Computed values

Sr2HoOsO6 [I4/m] by DFT-r2SCAN => V/N 14 A^3/atom
RePt2 [P-3m1, no. 164], face: (0 0 1) by r2SCAN+rVV10 => {0001} Wulff area fraction 26 %
Zn2ScTe4 [P-3m1, no. 164], (01-14) surface plane by r2SCAN+rVV10 => surface energy γ 0.3 J/m2
LaCuSb2 [P4/nmm, no. 129] by DFT-r2SCAN => ΔH_f -0.7 eV atom⁻¹
MgBe2N2 [P-3m1] by HSE06 with spin-orbit coupling where it matters, at 300 K => electron density-of-states effective mass (HSE06) 2.13 m_e
BaTa2O3(PO4)2 [R32, no. 155] by DFT-r2SCAN => calculated band gap 4.0 eV
Al2B3C3 [P63/mcm, no. 193] by a learned potential, on a structure that the potential relaxed and DFT didn't => MLIP-relaxed volume (no DFT relaxation) 8.77 A^3/atom, energy of formation ΔE_f from a machine-learned interatomic potential at the geometry optimized with that potential rather than DFT 0.159 eV atom⁻¹, MLIP energy above competing phases (MLIP-relaxed structure, no DFT relaxation) 356 meV per atom
CsDySeS [R3m, no. 160] by r2SCAN+rVV10 => V/N 30 A^3/atom
Tl3CaHgTa3O14 [C2/c, no. 15] by r2SCAN+rVV10 => V/N 13 A^3/atom
AlP [P63mc, no. 186] by r2SCAN+rVV10 => V/N 20 A^3/atom
Hf6Ta3Sn4C6 [P-3m1] by DFT-r2SCAN => net magnetic moment μ 0.0 μB per atom
Bi2Sb3As3O12 [P-1] by DFT-r2SCAN => compression modulus 17 GPa
γ-P3N5 by DFT-r2SCAN => compression modulus 146 GPa; vs observed: bulk modulus 130.3 GPa (powder, high-pressure XRD)
ScNi3Cu2 [P63mc, no. 186] by DFT-r2SCAN => V/N 12 A^3/atom
ZnAlON [Pca21, no. 29] by DFT-r2SCAN => V/N 11 A^3/atom
Ag4PbMg2SnS8 [P-4, no. 81], (001) surface plane by r2SCAN+rVV10 (remark: may be polar) => surface energy γ 0.6 J/m2